Simulation summary

As measured, CsPbBr3 (Pnma) has a volume of 39.83 Å³/atom (diffraction).
Q: What does HSE give for caesium lead bromide in I4/mcm, tetragonal?
A: The average volume per atom is 41 A^3/atom.

Q: What does OFR2 give for HfTiB4 in P6/mmm (1 + 1 superlattice) (remark: doubtful: the average over energy may be far from the value at the Fermi level itself, and can even change the other way)?
A: The near-Fermi-level density of states (DOS, window half-width ≈ 0.4 eV) is 0.127 states/eV per atom.